galena (PbS) in Fm-3m by revTPSS -> enthalpy of formation -0.54 eV atom⁻¹ [experiment: formation enthalpy -100 kJ/mol (298 K)]
MnP-type IrSi by DFT-HSE06 -> lattice parameter a 5.563 angstrom, b 3.140 angstrom, c-axis lattice parameter 6.359 angstrom [experiment: a = 5.558, b = 3.211, c = 6.273 Å (diffraction, on the paper's own axes)]
InSb-I, r2SCAN+rVV10 optimized structure by HISS -> theoretical minimum direct energy gap 0.65 eV [experiment: band gap 0.18 eV (sphalerite, at Γ)]
spinel ZnGa<sub>2</sub>O<sub>4</sub> by r2SCAN0 -> cell volume per atom 10.1 Å^3/atom